Computed values

As4HfMo (Cm) by PBEsol => formation energy per atom -0.52 eV atom⁻¹
C5Si5Sn2 (Cm) by PET-OMat-S (machine-learned potential) => formation energy per atom 0.63 eV atom⁻¹
Cu2Ni (I4/mmm) by PBEsol => formation energy per atom 0.02 eV atom⁻¹
ordered Cs0.5Rb0.5ReN2F2 (C2) by PBEsol => formation energy per atom -1.06 eV atom⁻¹
ordered Hf0.75Zr0.25S2, two-dimensional (2D) nanosheet by PBEsol (remark: doubtful: it includes the strain energy of another functional's geometry) => formation energy per atom -1.58 eV atom⁻¹
ordered Al0.5In0.5P0.5As0.5 (I212121) by r2SCAN (remark: doubtful: it includes the strain energy of another functional's geometry) => formation energy per atom -0.54 eV atom⁻¹
Si4TaTi3 (Pmmm) by SCAN (remark: doubtful: it includes the strain energy of another functional's geometry) => formation energy per atom -0.45 eV atom⁻¹
O3PZn (R3) by SevenNet-0+D3(BJ) (machine-learned potential) => formation energy per atom -1.56 eV atom⁻¹
HfZrTi2N2 (Cmmm) by r2SCAN (remark: doubtful: it includes the strain energy of another functional's geometry) => formation energy per atom -1.39 eV atom⁻¹
CGe2Si3 (Imm2) by r2SCAN (remark: doubtful: it includes the strain energy of another functional's geometry) => formation energy per atom 0.17 eV atom⁻¹
HfSiO4 (I41/amd) by PBEsol (remark: doubtful: it includes the strain energy of another functional's geometry) => formation energy per atom -3.31 eV atom⁻¹; vs experiment: formation enthalpy = -2050 kJ/mol, or -3.542 eV/atom (powder, 298 K, drop solution calorimetry)
BiO2Rb (C2/c) by SevenNet-0 (machine-learned potential) => formation energy per atom -1.39 eV atom⁻¹
GaLaMg (P-62m) by PBEsol (remark: doubtful: it includes the strain energy of another functional's geometry) => formation energy per atom -0.48 eV atom⁻¹
ordered NaTa0.5Nb0.5O3 (C2) by LDA (remark: doubtful: it includes the strain energy of another functional's geometry) => formation energy per atom -2.88 eV atom⁻¹
w-BN by r2SCAN (remark: doubtful: it includes the strain energy of another functional's geometry) => formation energy per atom -1.34 eV atom⁻¹; vs experiment: formation enthalpy = -262 kJ/mol (w-BN (wurtzitic), 298 K, derived from measured w-BN to h-BN transformation enthalpy, differential scanning calorimetry)
α-OSn (P4/nmm) by LDA (remark: doubtful: it includes the strain energy of another functional's geometry) => formation energy per atom -1.57 eV atom⁻¹; vs experiment: formation enthalpy = -286.2 kJ/mol (298 K)
ScIn2N3 (Cc) by PBEsol (remark: doubtful: it includes the strain energy of another functional's geometry) => formation energy per atom -0.60 eV atom⁻¹
ordered Zn0.5Cd0.5S0.25Se0.25Te0.5 (Pm) by PET-OMat-S (machine-learned potential) => formation energy per atom -0.53 eV atom⁻¹
LaB2O4Cl (P-1) by PBEsol+D3 => formation energy per atom -2.95 eV atom⁻¹
MgO2Sn (P21/m) by PBEsol => formation energy per atom -1.89 eV atom⁻¹
IrO4Rh (Cmmm) by r2SCAN (remark: doubtful: it includes the strain energy of another functional's geometry) => formation energy per atom -0.94 eV atom⁻¹
InGaBi2 (P3m1) by PBE (remark: doubtful: it includes the strain energy of another functional's geometry) => formation energy per atom 0.05 eV atom⁻¹
Bi2Sb2SeTe5 (C2/m), sheet, 1 layer by PET-MAD-S 1.6+D3(BJ) (machine-learned potential) => formation energy per atom -0.19 eV atom⁻¹
Hf2SiSn (P21/m) by PET-MAD-S 1.6 (machine-learned potential) => formation energy per atom -0.54 eV atom⁻¹